Calculated properties

Within DFT-LDA, In2Ga2PAs3 in R3m is found to have an E_f of -0.24 eV atom⁻¹.
Within DFT-LDA, LaBiRuAlO6 in R3 (remark: doubtful: it includes the strain energy of another functional's geometry) is found to have an E_f of -2.49 eV atom⁻¹.
WVSi2C4 in P3m1 was studied in vdW-DF-cx (remark: doubtful: it includes the strain energy of another functional's geometry), where its E_f equals 0.11 eV atom⁻¹.
the Ta-Cu-Al compound TaCuAl in P-62m was studied in r2SCAN+rVV10, where its E_f equals -0.12 eV atom⁻¹.
In the lab, Mg2Y (P63/mmc) shows a formation enthalpy of -36.01 kJ/mol (calorimetry). Mg2Y in Fd-3m was studied in r2SCAN meta-GGA, where its E_f equals -0.12 eV atom⁻¹.
Rb3ClBr2 in P-3m1 was studied in r2SCAN meta-GGA, where its E_f equals -2.13 eV atom⁻¹.
Within DFT (PBEsol), the scandium niobium arsenide ScNbAs in P4/nmm is found to have an E_f of -0.92 eV atom⁻¹.
Within r2SCAN-L, Cs2Ta2TeSSe4 in P1 (remark: doubtful: it includes the strain energy of another functional's geometry) is found to have an E_f of -1.09 eV atom⁻¹.